DFT results

CdI2-type MgBr2, -1% biaxial strain in the (0001) plane / PBE+D3(BJ) / average volume per atom: 25.9 Å³/atom
PbZnSe2 [R-3m], at 1 GPa / r²SCAN / a-axis lattice constant: 4.003 Å / lattice parameter c: 20.20 Å / D_calc: 7.650 g/cc / average nearest-neighbour interatomic distance: 2.785 Å
orthorhombic ordered Ta0.5Nb0.5O2 [Cmmm, #65] / MACE-MPA-0 (machine-learned potential) / average volume per atom: 12.1 Å³/atom
beta-GaSe / PBEsol / computed Eg: 0.76 eV [experiment: band gap = 1.98 eV (295 K, optical absorption)]
rhombohedral C1 Pb1 Si1 Sn1 [R3m, #160], on the lattice of GeSiCSn / vdW-DF-cx / average DOS within approximately ±0.2 eV of the Fermi level: 0.332 states/eV per atom / average vF: 9.352 10⁵ m/s
monoclinic CsRbBi2F8 (cesium rubidium bismuth fluoride) [P2/m, #10], +1% biaxial strain in the (010) plane / CHGNet 0.3.0 (machine-learned potential) / average volume per atom: 19.8 Å³/atom
cubic LaAlO3 [Pm-3m], -2% uniaxial strain along [110] / PBE (remark: doubtful) / harmonic average of the effective mass of holes over crystal directions: 0.923 m_e
monoclinic ScGaAl2N4 (scandium gallium aluminum nitride) [Pm, #6] / PBE / mean distance d_avg of the 4 nearest atoms from the Ga site: 1.963 Å
orthorhombic Cu-Mn-Sn compound Cu2MnSn [Cmcm, #63] / LDA / average DOS within approximately ±0.2 eV of the Fermi level: 0.483 states/eV per atom / near-EF spin polarization: -27.03 % / maximum local spin moment: 3.834 μ_B [experiment: Cu2MnSn (Heusler, Fm-3m): ordered moment = 4.1 μB (for Mn)]
WC-type WN, at 10 GPa / PBEsol / average DOS within approximately ±0.2 eV of the Fermi level: 0.492 states/eV per atom / average vF: 7.336 10⁵ m/s
cubic Bi2TiAlO6 (bismuth titanium aluminum oxide) [Fm-3m, #225], at 3 GPa / PBE / average volume per atom: 11.5 Å³/atom
rhombohedral Bi2 Se1 Te2 [R3m, #160], +1.6% uniaxial strain along [1-100], other dimensions held / GFN1-xTB (tight binding) / E(ε) − E(0): 1.495 meV/atom / uniaxial normal stress (compression negative): 1.006 GPa
orthorhombic Fe-Pd compound FePd3 [Pmmm, #47] / PBEsol / computed Eg: 0.00 eV [experiment: FePd3 (Pm-3m): band gap = 0 eV (a metal, no gap)]
orthorhombic Ag1 Al8 Cu1 Ni2 Pt4 [Imm2, #44] / PBE / computed Eg: 0.00 eV
tetragonal PbCdSe2 (lead cadmium selenide) [I4/mcm, #140] / r²SCAN / D_calc: 7.798 g/cc / average nearest-neighbour interatomic distance: 2.844 Å / a-axis lattice constant: 7.571 Å / lattice parameter c: 7.096 Å / mean distance d_avg of the 2 nearest atoms from the Se site: 2.701 Å
α-GeTe, -2% biaxial strain in the (0001) plane / PBEsol / a-axis lattice constant: 4.073 Å / lattice parameter c: 10.62 Å / D_calc: 6.536 g/cc / average nearest-neighbour interatomic distance: 2.803 Å / shortest center-to-vertex distance in the Te coordination polyhedron: 2.803 Å / maximum first-shell Te–neighbour separation r_max: 3.097 Å [experiment: unstrained GeTe (R3m): a = 4.162, c = 10.672 Å (polycrystal, 295 K, XRD), density = 6.2 g/cm³ (approximate)]
tetragonal B2 Fe5 P1 [I4/mcm, #140] / PBEsol / computed Eg: 0.00 eV
tetragonal KNbCl6 (potassium niobium chloride) [I-4m2, #119] / PBE+D3(BJ) / D_calc: 2.424 g/cc / average nearest-neighbour interatomic distance: 2.504 Å / a-axis lattice constant: 6.945 Å / lattice parameter c: 9.790 Å / shortest Nb–X distance (X any atom): 2.366 Å
orthorhombic Ge1 O6 Si2 [C222, #21], -1.5% uniaxial strain along [001] / PBEsol / a-axis lattice constant: 5.171 Å / unit-cell edge length b: 9.114 Å / lattice parameter c: 5.582 Å / D_calc: 2.838 g/cc / average nearest-neighbour interatomic distance: 1.629 Å / shortest center-to-vertex distance in the Si coordination polyhedron: 1.614 Å
orthorhombic Hf-In compound HfIn [Pnma, #62] / rev-vdW-DF2 / average DOS within approximately ±0.2 eV of the Fermi level: 0.591 states/eV per atom
tetragonal Cu-Ni compound CuNi [P4/nmm, #129] / PET-OMat-S (machine-learned potential) / E_form: 0.01 eV atom⁻¹
WC-type NbN, +3% uniaxial strain along [1-100] / r²SCAN / average DOS within approximately ±0.2 eV of the Fermi level: 0.083 states/eV per atom / E(ε) − E(0): 15.07 meV/atom / uniaxial normal stress (compression negative): 14.57 GPa
monoclinic As1 Ga1 In3 P1 Sb2 [Pm, #6] / LDA (remark: doubtful: it includes the strain energy of another functional's geometry) / E_form: -0.13 eV atom⁻¹
monoclinic Co5 F5 Na1 O3 [Cm, #8] / PBE (remark: not the ground state) / average volume per atom: 11.8 Å³/atom